First-principles data

| compound | space group | system | functional | remark | result | experiment |
|---|---|---|---|---|---|---|
| YZr3C2S2 | P3m1 | - | HSEsol | - | DOS near EF (about ±0.4 eV) 0.249 states/eV per atom | - |
| V2Ta5C7 | R-3m, #166 | nitrogen incorporated on the carbon sublattice (N_C) (site 3 of 4), 14.3% N doping | r2SCAN+SOC | - | DOS near EF (about ±0.4 eV) 0.416 states/eV per atom | - |
| MgY3Zn4 | R-3m | In substituting for Mg, 1 in 4 | PBEsol | - | DOS near EF (about ±0.4 eV) 0.615 states/eV per atom | - |
| IrB | P63/mmc | neutral H interstitial, 32-atom cell | HSE06 | - | DOS near EF (about ±0.4 eV) 0.117 states/eV per atom | - |
| SnNiPdZr | F-43m, #216 | hafnium incorporated on the zirconium sublattice (HfZr), 1 out of 8 | HSE06 | - | DOS near EF (about ±0.4 eV) 0.327 states/eV per atom | - |
| HfTa2Nb2C5 | C2/m | neutral C vacancy (next to 1 Hf, 3 Nb and 2 Ta), 30-atom cell | r2SCAN+SOC | - | DOS near EF (about ±0.4 eV) 0.320 states/eV per atom | - |
| Al5Ni3PtTi | P1, #1 | - | r2SCAN | - | DOS near EF (about ±0.4 eV) 0.448 states/eV per atom | - |
| W6V2CN7 | P3m1, #156 | phosphorus incorporated on the nitrogen sublattice (P_N) (site 7 of 7), 14.3% P doping | r2SCAN+SOC | - | DOS near EF (about ±0.4 eV) 0.433 states/eV per atom | - |
| Ti5Si3 | I4/mcm | Ge substituting for Si (10-fold site), 1 in 12 | rev-vdW-DF2 | - | DOS near EF (about ±0.4 eV) 1.062 states/eV per atom | - |
| A15 IrNb3 | - | silver incorporated on the iridium sublattice (AgIr), 1 out of 8 | r2SCAN+SOC | - | DOS near EF (about ±0.4 eV) 0.747 states/eV per atom | - |
| Ta3Ir5 | Cmmm | neutral Ta vacancy (next to 10 Ir and 2 Ta), 32-atom cell | BEEF-vdW | - | DOS near EF (about ±0.4 eV) 0.642 states/eV per atom | - |
| Ti6HfCN6 | R3m | O substituting for N (site 6 of 6), 16.7% O | PBEsol | - | DOS near EF (about ±0.4 eV) 0.416 states/eV per atom | - |
| pyrite-type ruthenium(IV) oxide | - | phosphorus incorporated on the oxygen sublattice (PO), 1 out of 32 | r2SCAN | - | DOS near EF (about ±0.4 eV) 0.555 states/eV per atom | - |
| Au4MgBa2Ge3 | C222, #21 | indium incorporated on the germanium sublattice (InGe) (5-fold site), 1 out of 9 | HSE12 | - | DOS near EF (about ±0.4 eV) 0.339 states/eV per atom | - |
| GaTa6Sb | Pm-3, #200 | - | HSE06 | - | DOS near EF (about ±0.4 eV) 0.801 states/eV per atom | - |
| Al4Hf8CN3 | P-3m1, #164 | neutral nitrogen vacancy (VN) (site 1 of 2), periodic cell with 48 atoms | MVS | - | DOS near EF (about ±0.4 eV) 0.347 states/eV per atom | - |
| PtCo4Ti | F-43m, #216 | - | TM | doubtful | DOS near EF (about ±0.4 eV) 1.215 states/eV per atom; near-EF spin polarization -62.65 %; largest local magnetic moment (spin contribution) 1.604 μB | - |
| MnGa4 | R-3m | - | r2SCAN | - | DOS near EF (about ±0.4 eV) 0.246 states/eV per atom; largest local magnetic moment (spin contribution) 1.964 μB | MnGa4 (cubic PtHg4 type, Im-3m): ordered moment 0.8 μB (for Mn, 1.5 K, neutron powder diffraction) |
| VPd3 | Pm-3m | La substituting for V, 1 in 8 | optB88-vdW | - | DOS near EF (about ±0.4 eV) 0.954 states/eV per atom; near-EF spin polarization 69.06 %; largest local magnetic moment (spin contribution) 1.501 μB | - |
| AgNiS4 | P2/c, #13 | neutral sulfur-on-nickel antisite defect (SNi), periodic cell with 24 atoms | r2SCAN | - | DOS near EF (about ±0.4 eV) 0.508 states/eV per atom | - |
| AlCuY | P31m, #157 | indium incorporated on the aluminum sublattice (InAl), 1 out of 9 | LDA | - | DOS near EF (about ±0.4 eV) 0.601 states/eV per atom | - |
| Zn2Ga2Al3 | P-1 | neutral Al vacancy (next to 6 Al, 2 Ga and 4 Zn), 28-atom cell | HSE06 | - | DOS near EF (about ±0.4 eV) 0.322 states/eV per atom | - |
| YV2Pd9 | P4/mmm | neutral V-on-Pd antisite (site 3 of 4), 24-atom cell | OFR2 | doubtful | DOS near EF (about ±0.4 eV) 0.781 states/eV per atom; near-EF spin polarization 32.62 %; net μ_spin per cell 2.829 μB; largest local magnetic moment (spin contribution) 1.423 μB | - |
| Mn4AuC2As | P-6m2 | Ti substituting for Mn (site 1 of 2), 1 in 16 | r2SCAN+rVV10 | - | DOS near EF (about ±0.4 eV) 0.394 states/eV per atom; near-EF spin polarization -14.53 %; net μ_spin per cell 38.16 μB; largest local magnetic moment (spin contribution) 2.848 μB | - |
| Zn8NbTi3 | P3m1, #156 | aluminum incorporated on the zinc sublattice (AlZn) (site 1 of 4), 1 out of 24 | r2SCAN | - | DOS near EF (about ±0.4 eV) 0.526 states/eV per atom; near-EF spin polarization -22.92 %; net μ_spin per cell 12.62 μB; largest local magnetic moment (spin contribution) 1.228 μB | - |
| Zr6InAl | Pm-3 | - | PBEsol | - | DOS near EF (about ±0.4 eV) 1.110 states/eV per atom | - |
| AlCuCoTa | P4mm, #99 | iron incorporated on the cobalt sublattice (FeCo), 1 out of 8 | PBEsol | - | DOS near EF (about ±0.4 eV) 0.652 states/eV per atom | - |
| Ti2Pt2Se7Te | Pm | neutral Pt-on-Ti antisite (site 2 of 2), 24-atom cell | r2SCAN+rVV10 | - | DOS near EF (about ±0.4 eV) 0.281 states/eV per atom | - |
| Ga2Mn3Tb3Si | P31m, #157 | - | PBEsol | - | DOS near EF (about ±0.4 eV) 2.847 states/eV per atom; near-EF spin polarization -76.48 %; largest local magnetic moment (spin contribution) 5.922 μB | - |
| MoHfN | P4/nmm, #129 | zirconium incorporated on the hafnium sublattice (ZrHf), 25% Zr doping | HISS | - | DOS near EF (about ±0.4 eV) 0.261 states/eV per atom | - |
| Ca2Pt3PdSi4 | C222 | neutral Pd-on-Ca antisite, 30-atom cell | HSE06 | - | DOS near EF (about ±0.4 eV) 0.333 states/eV per atom | - |
| HfTi5N5 | C2/m | W substituting for Hf, 1 in 4 | r2SCAN+SOC | - | DOS near EF (about ±0.4 eV) 0.465 states/eV per atom | - |